Simulation summary

Cd$_2$TiSiO$_6$ (space group Fm-3m) / r2SCAN+D3(BJ) / direction-averaged hole mass m$_h$ (harmonic mean): 1.369 m₀ / G$_{Hill}$: 113.8 GPa / Young's modulus (Voigt–Reuss–Hill average): 294.0 GPa / c$_{11}$: 362.9 GPa / c$_{12}$: 171.5 GPa
TlAlPAs (space group P3m1) / PET-OMAD-S (machine-learned potential) (remark: without LO-TO splitting) / highest Γ-point phonon frequency: 392 1/cm
TiGeO4 (space group Cmmm), +0.8% biaxial strain in the (001) plane / B3LYP / calculated minimum vertical band gap: 3.090 eV
Ni$_3$Fe (space group R-3m), 9 GPa / GGA-PBEsol / density of electronic states g(E) within roughly 0.2 eV on either side of the Fermi level: 1.216 states/eV per atom / mean Fermi speed: 2.715 10⁵ m/s / spin polarisation near the Fermi level: -57.02 % / largest local spin magnetic moment μ$_{spin}$: 2.241 μ_B [expt.: Ni3Fe (Pm-3m) at ambient pressure: ordered moment 2.75 μB (for Fe, neutron diffraction)]
InBr (space group Cmcm) / GGA-PBE / average electron effective mass: 0.23 m₀
AlGe$_2$TaO$_6$ (space group Fm-3m), 2.5 GPa / HSE06@PBE / calculated bandgap: 3.2 eV
SnPtS$_4$, two-dimensional structure, under an in-plane biaxial strain of +1% / GGA-PBEsol / total energy per atom referenced to zero strain: 2.358 meV/atom / average in-plane stress (tensile positive): 0.982 N/m
ordered Sn$_{0.75}$Si$_{0.25}$O$_2$ (space group R-3), (0001)-plane biaxial strain: +2.4%, cell clamped out of plane / HSE06@PBE / calculated bandgap: 2.3 eV
ordered HgS$_{0.5}$Se$_{0.5}$ (space group R-3m) / GGA-PBE / Debye characteristic temperature from elastic data: 158.7 K
ordered ZnS$_{0.75}$Se$_{0.25}$ (space group P3m1) / PBE+D3(BJ) / calculated minimum vertical band gap: 1.854 eV
Hf$_2$VTiSi$_4$ (space group Pm) / GGA-PBEsol / mean V-site bond distance (CN = 7): 2.622 angstrom
Hf$_4$Cr$_2$CN (space group P-3m1) / PET-OMat-S (machine-learned potential) / c$_{44}$: 59.75 GPa / ν$_H$: 0.306 / longitudinal acoustic velocity (polycrystalline average): 4.780 km/s / transverse acoustic velocity v$_T$ in polycrystalline form: 2.529 km/s / Debye characteristic temperature from elastic data: 336.5 K